formula  symmetry  case  theory  mean atomic volume [Å3/atom]  experiment
ordered CdS0.25Se0.25Te0.5  R3m, #160  under biaxial strain of -1% in the (0001) plane  r²SCAN  30.6  -
Hf3S2Se3Te  P3m1, #156  -  HSE06+D3(BJ)  23.6  -
zinc-blende LiI  F-43m  -  MACE-MPA-0 (machine-learned potential)  33.5  LiI (Fm-3m): volume = 27.00 Å³/atom (diffraction)
BaAl2O4 (barium aluminum oxide)  Ama2, #40  -  MACE-MPA-0 (machine-learned potential)  15.5  BaAl2O4 (P6322): volume = 14.88 Å³/atom (diffraction)
LuNi4Ga intermetallic  F-43m, #216  -  HSE06  13.2  -
KAgSe (potassium silver selenide)  Cmcm, #63  -  HSE06  30.5  KAgSe (P4/nmm): volume = 25.84 Å³/atom (diffraction)
BaPb2F6 (barium lead fluoride)  Immm, #71  at 5 GPa  PBEsol  16.7  -
Mg3Pd6Ag2Au intermetallic  C2/m, #12  -  SG4  15.5  -
Zn5SSe3Te  Imm2  -  Stillinger-Weber (force field)  23.4  -
Ca2CuGa intermetallic  Fm-3m, #225  -  vdW-DF3-opt1  22.2  -
TiMo2Ni9 intermetallic  Fmmm, #69  -  r²SCAN  11.5  -
alpha-rhombohedral B  -  at 5 GPa  PET-OMAD-S (machine-learned potential)  7.0  B (R-3m) at ambient pressure: volume = 7.32 Å³/atom (diffraction)
ordered Mg0.5Cd0.5O  R3m, #160  -  SevenNet-0 (machine-learned potential)  14.6  -
ordered HgGeP1.5As0.5  C2, #5  -  PET-MAD-S 1.6 (machine-learned potential)  23.1  -
BaWAs3 (barium tungsten arsenide)  C2/m, #12  -  PBEsol  27.9  -
BaCu2GeS4  P3121, #152  under biaxial strain of +1.6% in the (0001) plane  PBEsol  21.4  unstrained BaCu2GeS4 (P31): volume = 21.65 Å³/atom (diffraction)
BaV2PdO8  P-3  -2% biaxial strain in the (11-20) plane  PBEsol  13.6  -
HgI2Br  P1, #1  -  SCAN+rVV10  37.6  -
ordered TlGaSe1.5Te0.5  R3m, #160  under biaxial strain of +2.4% in the (0001) plane  r2SCAN+D3(BJ)  29.9  -
ordered Ba1.5Sr1.5OSe2  C2, #5  -  PBEsol  27.5  -
Sr2CuCoSi2 (strontium copper cobalt silicide)  P-4m2, #115  -  PBEsol  22.5  -
Zn2Sn2Bi3As (zinc tin bismuth arsenide)  C2, #5  -  PET-MAD-S 1.6 (machine-learned potential)  32.1  -
CoCuW2P4 (cobalt copper tungsten phosphide)  P-3m1, #164  -  HSE06  13.6  -
Mg2Si (magnesium silicide)  Fm-3m, #225  -  vdW-DF-C09  21.5  volume = 21.22 Å³/atom (diffraction)